First-principles data

compound & symmetry & system & functional & remark & calculated minimum direct band gap [eV] & experiment \\
\hline
Zn5S3SeTe & Imm2 & -1.5% biaxial strain in the (001) plane & PBEsol & - & 1.066 & - \\
Hf1 Pt1 S2 Se2 & #6 & - & PBE+D3(BJ) & - & 0.727 & - \\
Ge1 O4 Si1 & #216 & - & revPBE & - & 4.332 & - \\
Ge1 O8 Ti3 & #65 & - & HSE06 & - & 3.021 & - \\
WMo2S6 & - & sheet & TPSS & - & 1.615 & - \\
Cr1 Mg2 Mo1 O8 & #38 & - & WC & - & 2.628 & - \\
alpha-platinic oxide & #164 & (0001) biaxial strain, ε = +3.6% & GW (G0W0@PBE) & - & 2.656 & - \\
Bi3 Ge1 Sb1 Te7 & #156 & at 4 GPa & LDA (VWN) & - & 0.189 & - \\
Al2 Ga1 In1 Se6 & #146 & uniaxial strain ∥ [11-20]: +2%, transverse dimensions constant & GW (G0W0@PBEsol) & doubtful: the step to a band edge, which was taken from another method's bands, may not hold here & 0.804 & - \\
ilmenite-type ZnGeO3 & R-3 & +1% biaxial strain in the (10-10) plane & HSE06@PBE & - & 3.917 & - \\
NaBiTi₂O₆ (BNT) & #12 & - & r2SCAN0 & - & 4.981 & NaBiTi2O6 (alloy, R3c): band gap = 3.26 eV (diffuse reflectance) \\
Cd1 Cl6 Pb1 Rb2 & #123 & - & HSE06@PBE & - & 3.030 & - \\